Computed values

Formula, Space group, System, Functional, Volume [Å³ per atom], experimental value
SbB₂N₃, #63, at 4 GPa, rev-vdW-DF2, 10.8, -
GeSSe, #156, -, r2SCAN+D3(BJ)-ATM, 21.5, -
Cr₂CGe MAX phase, -, -, PET-OMat-S (machine-learned potential), 11.2, -
TiO₂(B), -, -1% biaxial strain in the (001) plane, Buckingham (force field), 11.8, unstrained TiO2 (P42/mnm): volume = 10.39 Å³/atom (diffraction)
Rb₂GeSe₃, #12, -, PBEsol, 33.7, volume = 33.99 Å³/atom (diffraction)
GdGaAl₂O₆, #8, -, SevenNet-0+D3(BJ) (machine-learned potential), 11.4, -
MgGe2SnTe5, P3m1, -, rev-vdW-DF2, 28.5, -
Cd4SSeTe2, R3m, +4.5% biaxial strain in the (0001) plane, PBE, 33.7, -